K2HfCl2Br4 (C2/m); rSCAN; calculated band gap: 3.64 eV
LaYAuPd (F-43m); r²SCAN; electronic DOS in a window of about ±0.2 eV centered on the Fermi energy: 0.712 states/eV per atom; Fermi-surface average of v_F: 4.968 10⁵ m/s; Drude plasma energy ħω_p averaged over directions: 5.178 eV; orientation-averaged ρλ product: 10.47 10⁻¹⁶ Ω m²
Ba2HfPtO6 (Fm-3m); r²SCAN; G_Hill: 102.1 GPa; Young's modulus (Voigt–Reuss–Hill average): 257.6 GPa; single-crystal elastic constant C11: 359.4 GPa; single-crystal elastic constant C12: 90.44 GPa; single-crystal elastic constant C44: 84.82 GPa
IrNiCu (P3m1); MACE-MPA-0 (machine-learned potential); G_Hill: 96.26 GPa; Young's modulus (Voigt–Reuss–Hill average): 252.3 GPa; single-crystal elastic constant C11: 399.7 GPa; single-crystal elastic constant C12: 182.1 GPa; single-crystal elastic constant C13: 118.5 GPa; single-crystal elastic constant C33: 368.7 GPa
3R-WS2 (R3m), +1% uniaxial strain along [11-20]; r2SCAN+D3(BJ); lowest q = 0 optical phonon frequency ν_opt (minus sign if imaginary): 297.7 cm^-1; average κ_L at 300 K: 125.8 W/m·K; κ_L (⊥ c, 300 K): 187.0 W/m·K; average lattice thermal conductivity of the isotopically pure crystal at 300 K: 170.6 W/m·K; vs expt.: unstrained WS2 (P63/mmc): thermal conductivity 53 W/(m K) (bilayer), thermal conductivity 124 W/(m K) (in the basal plane, 295 K)
Mg2H2O3 (P-3m1), -3% uniaxial strain along [11-20]; LDA (remark: without LO-TO splitting); top zone-centre optical mode: 3800 cm^-1
Au3Cu (Pm-3m), +2% biaxial strain in the (110) plane; HISS (remark: without LO-TO splitting); top zone-centre optical mode: 159 cm^-1
Cd2SSe (R3m), -3% biaxial strain in the (0001) plane; r²SCAN; unit cell dimension a: 4.120 Å; lattice parameter c: 21.41 Å; mass density: 5.315 g cm⁻³; mean nearest-neighbor separation: 2.552 Å; d_min(S–first shell): 2.528 Å; longest S bond length in the first coordination shell: 2.542 Å
Sc2NO (C2/m); GAM; electronic DOS in a window of about ±0.4 eV centered on the Fermi energy: 0.293 states/eV per atom
AgGa2AsTe2 (I-4m2); PET-MAD-S 1.6 (machine-learned potential); G_Hill: 21.93 GPa; Young's modulus (Voigt–Reuss–Hill average): 57.42 GPa; single-crystal elastic constant C11: 85.82 GPa; single-crystal elastic constant C12: 21.72 GPa; single-crystal elastic constant C13: 39.65 GPa; single-crystal elastic constant C33: 79.01 GPa
Al2CO (P-4m2), +3% biaxial strain in the (001) plane; r²SCAN; out-of-plane strain normal to (001): -4.319 %
TaMoB2 (C2); LDA; volume per atom: 10.4 Å³/atom
In2CuGa3O6 (C2/m), +1.5% biaxial strain in the (001) plane; PBEsol+DMFT; largest persistent d-electron local moment in the paramagnet: 0.013 μB; max. instantaneous d moment: 0.307 μB; quasiparticle mass enhancement: 1.001
Zr2AuZn (P4mm); WC; formation energy: -0.37 eV/atom
Ca4Au (Pm-3m); HISS; volume per atom: 40.5 Å³/atom
NaTaN2 (R-3m); PET-OMAD-S (machine-learned potential); K_0: 136 GPa
ZnSnP2 (P-4m2), -0.8% biaxial strain in the (001) plane; SCAN; elastic strain energy: 1.036 meV/atom; avg. in-plane stress (+ = tension): -0.873 GPa
scheelite LaNbO4, -1.5% uniaxial strain along [001]; PET-OMat-S (machine-learned potential); volume per atom: 14.4 Å³/atom; vs expt.: unstrained LaNbO4 (C2/c): volume 13.95 Å³/atom (diffraction)
Cd5Cu (P-3m1), on the lattice of Ag5Cu; GGA-PBEsol; ρλ along the c-axis: 11.67 10⁻¹⁶ Ω m²
Au2GeSiS4 (Fmm2); r²SCAN; hole effective mass (harmonic mean over directions): 0.514 m0
CaRuO4 (I41/a), +1% biaxial strain in the (001) plane; GGA-PBEsol; largest atomic spin magnetic moment: 0.793 μB; elastic strain energy: 1.293 meV/atom; avg. in-plane stress (+ = tension): 1.605 GPa
ScBiS3 (R3c), +1.6% uniaxial strain along [1-100]; r2SCANh; volume per atom: 24.1 Å³/atom
Si3C (Imm2), -1.5% biaxial strain in the (001) plane; CHGNet 0.3.0 (machine-learned potential); volume per atom: 14.3 Å³/atom
IrCu3Ag2 (P-3m1); LDA; electronic DOS in a window of about ±0.2 eV centered on the Fermi energy: 0.516 states/eV per atom